Computed values

Compound  Symmetry  System  Functional  Remark  Result  measured
Ni3Ge  P63/mmc  +1.2% uniaxial strain along [1-100]  DFT-r2SCAN  without LO-TO splitting  top zone-centre optical mode 303 cm-1  -
InGaS3  P63/mmc  -  MACE-MPA-0 (machine-learned potential)  -  volume 22 Å³ per atom  -
Al2PdNi3Mg2  I4mm  -  WC  -  mean density of states in a window of roughly ±0.4 eV centred on EF 0.464 states/eV per atom  -
InPdZr  P63/mmc  -  DFT-r2SCAN  -  volume 19 Å³ per atom  -
ordered SnS0.375Se0.5Te0.125  R3m  -  DFT-r2SCAN  -  calculated energy gap 0.3 eV  -
wurtzite gallium phosphide  P63mc  biaxial ε∥ = -1.5%, (10-10) plane  DFT-r2SCAN  without LO-TO splitting  top zone-centre optical mode 390 cm-1  unstrained GaP (zinc blende, F-43m): highest zone-centre phonon 367 cm⁻¹ (Raman spectroscopy)
tetradymite-type Hf2PTe2  -  -  HSE06+D3(BJ)  -  mean density of states in a window of roughly ±0.2 eV centred on EF 0.279 states/eV per atom  -
Ca3NP  P63/mmc  -  DFT-HSE06  without LO-TO splitting  top zone-centre optical mode 655 cm-1  -
YbHgSn  P63mc  +2% biaxial strain in the (0001) plane, other dimensions held  DFT-r2SCAN  -  E_strain 9.223 meV atom⁻¹; average in-plane stress (tensile positive) 2.708 GPa  -
wurtzite boron phosphide  P63mc  -  TASK  -  calculated energy gap 1.3 eV  BP (F-43m): band gap 2.0 eV (300 K)
CuNiCo  P4mm  -  DFT-PBEsol  -  C13 169.5 GPa; C33 271.9 GPa; C44 131.2 GPa; maximum spin magnetic moment on a single atom 1.685 Bohr magnetons; VRH Poisson's ratio 0.315; longitudinal sound speed in the polycrystalline material 5.914 km/s  -
Ag2AuTi  I4/mmm  -  DFT-PBEsol  -  total magnetic moment per atom 0.1 μ_B/atom  -